Calculated properties

- CrRe$_{3}$Fe$_{2}$Al$_{2}$ (space group Fmmm, No. 69): DFT (PBEsol) atomic volume 12.8 Å^3/atom
- NaLi$_{2}$P (space group R3m, No. 160): MACE-MPA-0 (machine-learned potential) atomic volume 19.6 Å^3/atom
- ScHfGa$_{6}$ (space group P4/mmm, No. 123): PET-OMat-S (machine-learned potential) atomic volume 17.5 Å^3/atom
- Ru$_{2}$W$_{2}$CN (space group I-4m2, No. 119): DFT (PBEsol) atomic volume 11.8 Å^3/atom
- Sc$_{4}$Zr (space group I4/m, No. 87): BEEF-vdW atomic volume 23.9 Å^3/atom
- CaMgS$_{2}$ (space group P4/mmm, No. 123): PET-OMAD-S (machine-learned potential) atomic volume 20.1 Å^3/atom
- MoF3 (space group R-3c): DFT (PBEsol) (remark: not the ground state) atomic volume 13.9 Å^3/atom; vs measured: volume 14.10 Å³/atom (diffraction)
- NbRhCo4 (space group F-43m): PET-OMat-S (machine-learned potential) atomic volume 12.4 Å^3/atom
- NbIrCo (space group P6$_{3}$/mmc, No. 194), at 8 gigapascals: DFT-LDA atomic volume 13.1 Å^3/atom
- K$_{4}$Na$_{2}$PBi (space group P-6m2, No. 187): PET-OMat-S (machine-learned potential) atomic volume 36.1 Å^3/atom
- BaCu (space group P6$_{3}$/mmc, No. 194): r2SCAN meta-GGA atomic volume 35.7 Å^3/atom
- CaSe$_{2}$ (space group I4/mcm, No. 140): PET-OMat-S (machine-learned potential) atomic volume 25.0 Å^3/atom